| compound | space group | case | functional | remark | calculated direct gap Eg,dir [eV] | observed |
|---|---|---|---|---|---|---|
| MgTaVO2F8 | Cm, no. 8 | - | SCAN | - | 2.708 | - |
| ilmenite-type MgGeO3 | - | -1% [0001] uniaxial strain | HSE06 hybrid DFT | - | 6.044 | unstrained MgGeO3 (Pbca): optical gap = 5.68 eV (polycrystal, 295 K, diffuse reflectance) |
| Ga4PAs3 | Pm | - | PBEsol+D3 | - | 0.786 | Ga4PAs3 (alloy, F-43m): band gap = 1.72 eV (film, photoluminescence) |
| ordered Hg0.25Zn0.75S | R3m, no. 160 | - | DFT-LDA | - | 0.637 | - |
| P2Se3 | P-3m1, no. 164 | - | DFT-LDA | doubtful: the gap is so narrow that the bands may be crossed or inverted | 0.228 | - |
| CdI2-type SiS2 | - | - | HSE06 hybrid DFT | - | 2.868 | - |
| Y2S2Se | Immm, no. 71 | - | HSEsol | - | 3.082 | - |
| ordered HgS0.5Te0.5 | P3m1, no. 156 | keeping the Cd2STe lattice | r2SCAN0 | doubtful: the k-mesh, or the interpolation on it, may be too coarse | 0.412 | - |
| beta-cristobalite-type GeO2 | I-42d, no. 122 | (001) biaxial strain, ε = +1% | GGA-PBEsol | - | 3.900 | unstrained GeO2 (rutile, P42/mnm): band gap = 4.68 eV (10 K, optical absorption) |
| ZrSe2 (zirconium selenide) | R-3m, no. 166 | - | HSE06 hybrid DFT | - | 1.825 | ZrSe2 (P-3m1): smallest direct gap = 1.61 eV |
| alpha-AgGaO2 | R-3m, no. 166 | shear strain of +4.5% between the [1-100] and [11-20] directions | rMS-RPBEl | - | 1.824 | unstrained AgGaO2 (Pna21): band gap = 2.2 eV (powder) |
| Rb2CaThS4 (rubidium calcium thorium sulfide) | P2/m, no. 10 | - | DD-r2SCANH+SOC | - | 4.196 | - |